Simulation summary

* Cd3SnSe2Te2 (Pmmm): GGA-PBEsol volume 25.6 Å³ per atom
* Ag2Cd (Immm), +1.2% (001) biaxial strain: GGA-PBE volume 19.1 Å³ per atom
* spinel Y2CdS4 (Fd-3m), +3% biaxial strain in the (001) plane: GGA-PBEsol volume 25.1 Å³ per atom
* body-centered cubic Na, at 6 gigapascals: EAM (force field) volume 25.7 Å³ per atom; vs expt.: Na (Im-3m) at ambient pressure: volume = 39.49 Å³/atom (293 K, diffraction)
* PtCu3 (P-6m2): GGA-PBEsol volume 12.5 Å³ per atom
* CdV2O6 (C2/m): BLYP volume 15.1 Å³ per atom
* HfZrTaN3 (P3m1): PBE+D3(BJ)-ATM+SOC volume 11.3 Å³ per atom
* GaAl3P3As (Cm), +1% biaxial strain in the (001) plane: GGA-PBEsol volume 21.2 Å³ per atom
* Ba2ZrTiO6 (P4/mmm), ε_[001] = -0.5%, uniaxial: PET-OMat-S+D3(BJ) (machine-learned potential) volume 13.9 Å³ per atom
* PbSrTi2O6 (P4mm): GGA-PBEsol volume 12.0 Å³ per atom
* Ru5Pt3 (P-6m2): r2SCAN meta-GGA volume 14.3 Å³ per atom
* CuAu-ordered GaAlAs2 (P-4m2): DFT-LDA volume 22.2 Å³ per atom
* ZnO (F-43m), -3% uniaxial strain along [111]: PET-OMat-S (machine-learned potential) volume 12.2 Å³ per atom; vs expt.: unstrained ZnO (P63mc): volume = 11.80 Å³/atom (diffraction)
* HfZrVN3 (P3m1): SevenNet-l3i5 (machine-learned potential) volume 10.9 Å³ per atom
* WO3 (Pm-3m): AM05 volume 13.8 Å³ per atom; vs expt.: WO3 (P21/c): volume = 13.22 Å³/atom (diffraction)
* AuCu2Sn (F-43m): rVV10 volume 17.2 Å³ per atom